Computed values

Experiment gives LuFeO3 (Pnma) a volume of 10.94 Å³/atom (diffraction). We ran r²SCAN+D4 on orthorhombic LuFeO3 (Pnma) and found that its mean atomic volume is 10.8 A^3/atom.
We ran vdW-DF3-opt2 on chalcopyrite-type ZGP and found that its G (polycrystalline average) is 49.5 GPa, its isotropic modulus of elasticity E is 122 GPa, its isotropic Poisson's ratio is 0.238, its elastic stiffness constant C11 is 124 GPa, its elastic stiffness constant C12 is 54.5 GPa and its elastic stiffness constant C13 is 55.7 GPa.
When Pb2V2O11Se2 (P-1) is measured, the volume is 14.04 Å³/atom (293 K, diffraction). When triclinic Pb₂V₂O₁₁Se₂ (P1̄) is calculated with r²SCAN0, the mean atomic volume is 14.0 A^3/atom.
When spinel zinc gallate (Fd3̄m) is calculated with r²SCAN+D3, the enthalpy of formation is -2.04 eV/atom.
When tetragonal ordered Ba₀.₉Sr₀.₁TiO₃ (P4) is calculated with BLYP (remark: it relaxed far from the starting structure), the enthalpy of formation is -3.22 eV/atom.
We ran BLYP on Heusler AlHfPd₂ and found that its enthalpy of formation is -0.80 eV/atom.
We ran HSE06+D3 on Sr2Co2O5 (Ima2) (remark: in its own antiferromagnetic order) and found that its magnetization M is 0.00 Bohr magnetons per atom.
In experiments on MgSiO3 (R-3), a = 4.736, c = 13.55 Å (akimotoite (ilmenite type), 298 K). We ran HSEsol on akimotoite (MgSiO3) (R-3) and found that its unit-cell edge length a is 4.700 Å and its lattice parameter c is 13.474 Å.
When MgIn2S4 (Imma) (on the r2SCAN structure) is calculated with r²SCANh, the calculated smallest valence-to-conduction band separation at the same k-point is 2.09 eV.
In experiments on In2BP3O12 (P63/m), the volume is 12.42 Å³/atom (293 K, diffraction). When hexagonal In₂BP₃O₁₂ (P6₃/m) is calculated with rVV10, the mean atomic volume is 12.8 A^3/atom.
We ran r²SCAN0 on CsNbB2O6 (Pmn21) and found that its calculated Eg is 6.09 eV.
When NbO2 (I41/a) is measured, the shear modulus is 97.7 GPa (tetragonal, 298 K, Hill average from single-crystal constants, ultrasonic pulse), the C44 is 94 GPa (295 K, ultrasonic velocities) and the C66 is 57 GPa (low-temperature phase (distorted rutile), at low temperature). We ran r²SCAN on body-centered tetragonal niobium dioxide (I4₁/a) and found that its G (polycrystalline average) is 91.4 GPa, its isotropic modulus of elasticity E is 243 GPa, its elastic stiffness constant C44 is 91.8 GPa and its elastic stiffness constant C66 is 56.4 GPa.
Measurements on Mo2Bi2O9 (P21/c) find a band gap of 3.1 eV. When β-Mo₂Bi₂O₉ is calculated with r²SCAN+rVV10, corrected for spin-orbit coupling, the calculated smallest valence-to-conduction band separation at the same k-point is 2.73 eV.
Measurements on Fe (Im-3m) find a = 2.87 Å (approximate). We ran r²SCAN on bcc iron and found that its unit-cell edge length a is 2.866 Å.
We ran vdW-DF-cx on rhombohedral Al₂Li₃ (R3̄m) and found that its mean atomic volume is 16.3 A^3/atom.
Experiment gives KF (Fm-3m) a volume of 19.11 Å³/atom (diffraction). We ran PET-OMATPES (a learned potential that was trained on r²SCAN), at its own relaxed structure and not DFT's on cubic potassium fluoride (Fm3̄m) and found that its mean atomic volume is 18.8 A^3/atom.